First-principles data

At the AM05 level, orthorhombic Hf₂ZrIn₃ [Cmmm] (remark: doubtful: it includes the strain energy of another functional's geometry) shows an E_form of -0.28 eV per atom.
According to LDA, tetragonal gallium niobate [I4̄] ([110] axis strained uniaxially by +2%) has an E_strain of 0.927 meV/atom and a uniaxial stress (+ tensile, − compressive) of 0.637 GPa.
According to PBEsol, tetragonal magnesium boron nitride [P4/mmm] has an atomic volume of 10.7 Å³/atom. As measured, Mg3BN3 (P63/mmc) has a volume of 12.46 Å³/atom (diffraction).
According to MS2, cubic LiYPtSn [F4̄3m] has an orientationally averaged effective hole mass (harmonic average) of 0.255 m0.